DFT results

formula, space group, system, functional, electronic density of states near the Fermi level (within about 0.2 eV) [states/eV per atom], mean Fermi speed [10⁵ m/s], spin polarisation near the Fermi level [%], largest local magnetic moment (spin contribution) [Bohr magnetons], orbital magnetic moment μL of the most magnetic species [Bohr magnetons], measured
CoPd3, R-3m, at 15 GPa, DFT-r2SCAN, 0.805, 4.405, -57.23, 2.193, 0.107, "CoPd3 (alloy, Fm-3m) at ambient pressure: ordered moment = 2 μB (for Co, neutron diffuse scattering)"